Simulation summary

Calculations on Ta5V2 (R-3m) with PET-OMAD-S (machine-learned potential) yield a volume of 16.4 Å^3/atom.
With PET-MAD-S 1.6 (machine-learned potential), we obtain for RaSr2Se3 (#164) a volume of 33.8 Å^3/atom.
Calculations on InGaAl2O6 (#148) (+1% uniaxial strain along [0001]) with DFT-r2SCAN yield a volume of 10.6 Å^3/atom.
Calculations on Ta4CuAl3 (#156) with DFT-HSE06 yield a volume of 16.8 Å^3/atom.
With DFT-PBEsol, we obtain for Sn3Ge3S2Te4 (#8) a volume of 26.4 Å^3/atom.
With DFT-PBEsol, we obtain for Li4CuNBrCl (#44) (-0.5% biaxial strain in the (010) plane) a volume of 16.0 Å^3/atom.
Calculations on CuAuSn (I4/mmm) with DFT-HSE06 yield a volume of 18.3 Å^3/atom.
With DFT-PBEsol, we obtain for Fr2AsOCl4F (I4mm) (-1.6% uniaxial strain along [001]) a volume of 28.4 Å^3/atom.
Calculations on InGaBAlSb4 (Pm) with DFT-HSE06 yield a volume of 27.5 Å^3/atom.
Calculations on TaVPt6 (#65) (+2.4% biaxial strain in the (001) plane) with DFT-r2SCAN yield a volume of 15.7 Å^3/atom.
With DFT-PBEsol, we obtain for Tl3InP2Bi2 (#5) a volume of 32.5 Å^3/atom.
With r²SCAN+rVV10, we obtain for Ta2Nb3Mn (R-3m) a volume of 17.1 Å^3/atom.
With SG4, we obtain for Ti2Pt2NiCuAl2 (#115) (-1% uniaxial strain along [001]) a volume of 13.9 Å^3/atom.
Calculations on InVO4 (#216) with DFT-PBEsol yield a volume of 26.4 Å^3/atom. In experiments on InVO4 (Cmcm), the volume is 13.53 Å³/atom (diffraction).
Calculations on CaMgIn (P4/nmm) (at 2 GPa) with r²SCAN+SOC yield a volume of 26.5 Å^3/atom.
With DFT-PBEsol, we obtain for LaYCuGe (#38) a volume of 23.5 Å^3/atom.
With DFT-r2SCAN, we obtain for WCoPt (#44) (+2% uniaxial strain along [010]) a volume of 13.7 Å^3/atom.
With DFT-r2SCAN, we obtain for Cr2O (#164) (remark: not the ground state; doubtful) a volume of 9.4 Å^3/atom.
Calculations on WAlO4 (P21/c) with AM05 yield a volume of 10.2 Å^3/atom. In the lab, WAlO4 (C2/m) shows a volume of 9.78 Å³/atom (diffraction).
With DFT-PBEsol, we obtain for HfTaV4 (#216) a volume of 15.1 Å^3/atom.
With r²SCAN+D4, we obtain for Cd3ZnS3Te (P3m1) (-3% biaxial strain in the (0001) plane) a volume of 24.9 Å^3/atom.
With HSE06+D3(BJ), we obtain for TiZrSnS6 (#8) (-1.6% biaxial strain in the (001) plane) a volume of 20.1 Å^3/atom.
With DFT-PBEsol, we obtain for ZrPtCu2 (#123) a volume of 15.0 Å^3/atom.
With r²SCAN+SOC, we obtain for Mg3TaN3 (#63) (-2% biaxial strain in the (100) plane) a volume of 12.8 Å^3/atom.
Calculations on SiGeO4 (#17) (2 + 2 superlattice) with DFT-r2SCAN yield a volume of 15.3 Å^3/atom.
With DFT-HSE06, we obtain for WRuAg2 (#119) a volume of 15.4 Å^3/atom.
Calculations on HfTe2 (P63mc) with rVV10 yield a volume of 31.9 Å^3/atom.
With DFT-HSE06, we obtain for CrC (#225) a volume of 8.9 Å^3/atom.
With DFT-r2SCAN, we obtain for W4AlB (I422) a volume of 13.7 Å^3/atom.
Calculations on α-Li2O (+2.4% biaxial strain in the (110) plane) with DFT (LDA) yield a volume of 8.1 Å^3/atom. Experiment gives unstrained Li2O (Fm-3m) a volume of 8.26 Å³/atom (diffraction).
With rSCAN, we obtain for NbRhSi (#216) a volume of 16.9 Å^3/atom. When NbRhSi (Pnma) is measured, the volume is 14.48 Å³/atom (diffraction).
With DFT-r2SCAN, we obtain for Rh2CuAl9 (#164) a volume of 14.4 Å^3/atom.